cadmium gallium sulfide (Fd-3m, cubic), +1.2% uniaxial deformation along [001]; DFT-PBEsol; electron effective mass: 0.11 m_e; vs observed: unstrained CdGa2S4 (I-4): electron mass = 0.21 m_e (single crystal, along c, 10 K, analysis of measured exciton spectra)
Nb3ReS4Se4 (P3m1, trigonal); DFT (LDA) (remark: doubtful: it includes the strain energy of another functional's geometry); heat of formation: -0.89 eV/atom
Ga3As2Sb (Pm, monoclinic); MACE-MPA-0+D3(BJ) (machine-learned potential); atomic volume: 24.7 Å³/atom
ordered In0.2Ga0.4Al0.4P (R3m, rhombohedral); SCAN; theoretical minimum vertical band gap: 1.536 eV
ordered KTa0.5Nb0.5O3 (P4/mmm, tetragonal); DFT-HSE06; theoretical band-gap energy: 2.81 eV; vs observed: KTa0.5Nb0.5O3 (alloy): band gap = 3.6 eV
InGaAl2N4 (P3m1); PET-MAD-S 1.6 (machine-learned potential); lowest optical phonon frequency at Γ (imaginary shown as negative): 85.35 cm^-1
ZnSiO3 (Imm2), -2% uniaxial strain along [010]; rigid-ion Morse (force field); atomic volume: 9.0 Å³/atom; vs observed: unstrained ZnSiO3 (C2/c): volume = 11.05 Å³/atom (diffraction)
TiNb3Li4 (Im-3m), -2% biaxial strain in the (111) plane; DFT-PBEsol; atomic volume: 14.5 Å³/atom
ordered Zr0.25Ti0.75Si (Pmmm, orthorhombic); DFT-PBEsol; maximum distance from Ti to its first-shell neighbors: 2.914 Å
cadmium(II) bromide, 2D sheet, in the unit cell of HgBr2; PBE+D3(BJ); theoretical minimum vertical band gap: 3.298 eV
ordered Hf0.5Zr0.5SSe, 2D sheet, under an in-plane biaxial strain of +2%; optB88-vdW; theoretical minimum vertical band gap: 0.986 eV
calcium dioxide (I4/mmm, tetragonal); PBE+D4; theoretical band-gap energy: 2.77 eV
ordered MoSSe0.5Te0.5 (P3m1, trigonal), -2% uniaxial deformation along [0001]; PBE+D2 (remark: doubtful: the gap is so narrow that the bands may be crossed or inverted); theoretical band-gap energy: 0.08 eV
chromium(III) iodide, 2D sheet; DFT-PBE; valence band maximum below the vacuum level: 5.79 eV
NbNiGe2Si2 (C2, monoclinic), external pressure of 20 GPa; DFT-PBEsol; N(E) within ~0.2 eV of E_F: 0.623 states/eV per atom
In2BiF (P4/nmm, tetragonal), -1.6% equibiaxial strain in (001); PBE+D3(BJ); cell length a: 4.008 Å; density: 7.645 g/cm^3; mean distance to the closest neighbouring atom: 2.790 Å; distance from fluorine to the closest atom in its first coordination shell: 2.463 Å; maximum distance from F to its first-shell neighbors: 2.463 Å